1. LaLuO₃ (P3m1, No. 156): LDA calculated smallest direct gap 4.256 eV [experiment: LaLuO3 (Pnma): optical gap = 5.6 eV (at an unstated temperature, on a single crystal)]
2. corundum-type Mg₄O₉Ta₂, under biaxial strain of +2% in the (112̄0) plane: GGA-PBEsol lattice constant a 5.219 Å, lattice constant c 14.29 Å, density 6.047 g/cm³, mean distance to the nearest neighbour 1.971 Å, shortest distance from O to its first shell of neighbours 1.905 Å, longest distance from O to its first shell of neighbours 2.237 Å [experiment: unstrained Mg4O9Ta2 (Nb2Mn4O9 type, P-3c1): a = 5.17, c = 14.143 Å]
3. As₄Te₃ (R3̄m, No. 166), in the As₄Se₃ lattice: rev-vdW-DF2 density of states within about 0.2 eV of the Fermi level 0.193 states/eV per atom
4. CSc₅ (R3̄m, No. 166), +3% [112̄0]/[11̄00] shear strain: MACE-MPA-0 (machine-learned potential) energy relative to the unstrained cell 2.796 meV/atom, shear stress 1.404 GPa
5. N₄Sc₃Zr (Pm3̄m, No. 221): PET-MAD-S 1.6 (machine-learned potential) energy of formation -2.20 eV per atom
6. CeGe₂MnNi (I4̄m2, No. 119): r²SCAN (remark: doubtful) energy of formation -0.64 eV per atom
7. Al₅CuFeLa (Imm2, No. 44), +2.25% [001]/[010] shear strain: HSE06 density of states within about 0.2 eV of the Fermi level 0.334 states/eV per atom, energy relative to the unstrained cell 1.541 meV/atom, shear stress 1.264 GPa
8. VGe2 (P6222), +2% biaxial strain in the (0001) plane: MS2 energy relative to the unstrained cell 10.21 meV/atom, mean in-plane stress, positive in tension 5.703 GPa
9. GaIn₂PtZr₄ (P4mm, No. 99): HSE06 calculated band gap 0.00 eV
10. Ba2FeTaO6 (Fm-3m), spins parallel: GGA-PBEsol net moment 0.50 μB per atom
11. Al₃AuNi₂Y₃ (P6̄2m, No. 189): r²SCAN volume 19.0 Å³ per atom
12. Pt₃SSe₅ (P31m, No. 157): r²SCAN+D3(BJ) elastic constant C44 25.46 GPa
13. Fe14AlGa (Cmmm): GAM density of states within about 0.4 eV of the Fermi level 0.705 states/eV per atom, spin polarisation near the Fermi level -48.88 %, largest spin moment on one atom 2.642 μB
14. C34H44 (P-1), at 3 GPa: vdW-DF2 (remark: doubtful) hole mass (harmonic mean over directions) 4.323 m_e
15. 1T-Te₂V, +1% strain along the [0001] axis, no transverse cell relaxation: rev-vdW-DF2 mean distance to the nearest neighbour 2.697 Å, shortest distance from Te to its first shell of neighbours 2.697 Å, longest distance from Te to its first shell of neighbours 2.697 Å
16. Br₂I₂Na₂Zn (P1, No. 1): GGA-PBEsol density 3.436 g/cm³, mean distance to the nearest neighbour 2.587 Å, lattice constant a 6.333 Å, lattice constant b 6.454 Å, lattice constant c 7.576 Å, mean distance from the Na site to its 4 nearest neighbours 2.960 Å